DFT results

Within r2SCAN+U, monoclinic sodium hexafluorochromate(III) in P21/c, monoclinic is found to have a cell volume per atom of 12.1 Å³ per atom. In the lab, Na3CrF6 (P21/c) shows a volume of 12.39 Å³/atom (diffraction).
Within r2SCAN+rVV10, tetragonal RbCdBi in P4/nmm, tetragonal is found to have a cell volume per atom of 35.3 Å³ per atom.
tetragonal CsMnP in P4/nmm, tetragonal was studied in r2SCAN+rVV10, where its cell volume per atom equals 26.3 Å³ per atom. Experiment gives it a volume of 26.67 Å³/atom (diffraction).
Within r2SCAN+rVV10, rhombohedral MgMnTe2 in R3m, rhombohedral is found to have a cell volume per atom of 32.2 Å³ per atom.
Within DFT-r2SCAN, orthorhombic Ba2UO3N in Immm, orthorhombic is found to have a cell volume per atom of 18.5 Å³ per atom.
Within DFT-r2SCAN, orthorhombic CaPdSb in Pnma, orthorhombic is found to have a cell volume per atom of 22.6 Å³ per atom.
Within r2SCAN+rVV10, BaPtSi in P213 is found to have a cell volume per atom of 24.5 Å³ per atom.
Within DFT-r2SCAN, AuCu3-type ScIn3 in Pm-3m, cubic is found to have a cell volume per atom of 22.6 Å³ per atom. In the lab, it shows a volume of 22.18 Å³/atom (diffraction).
tetragonal diiron boride in I4/mcm, tetragonal was studied in DFT-PBEsol, where its cell volume per atom equals 8.6 Å³ per atom. Experiment gives it a volume of 9.24 Å³/atom (diffraction).
Within DFT-r2SCAN, orthorhombic Ba24Sr11ZrO36 in Pmmm, orthorhombic is found to have a cell volume per atom of 19.6 Å³ per atom.
tetragonal ScMn2Pt9 in P4/mmm, tetragonal was studied in DFT-r2SCAN, where its cell volume per atom equals 15.2 Å³ per atom.
Within DFT-r2SCAN, monoclinic Ca3NdMn4O12 in Pm, monoclinic is found to have a cell volume per atom of 10.7 Å³ per atom.
Within DFT-r2SCAN, rhombohedral Zr4NbC5 in R-3m, rhombohedral is found to have a cell volume per atom of 12.7 Å³ per atom.
Within DFT-PBEsol, tetragonal Ni5SbTe2 in I4/mmm, tetragonal is found to have a cell volume per atom of 16.4 Å³ per atom.
Within DFT-r2SCAN, rhombohedral Ti3MnCo4 in R-3m, rhombohedral is found to have a cell volume per atom of 12.9 Å³ per atom.
Ca2BeSi2O7 in P-421m was studied in r2SCAN+rVV10, where its cell volume per atom equals 11.3 Å³ per atom. In the lab, Ca2BeSi2O7 (P-421m) shows a volume of 11.50 Å³/atom (diffraction).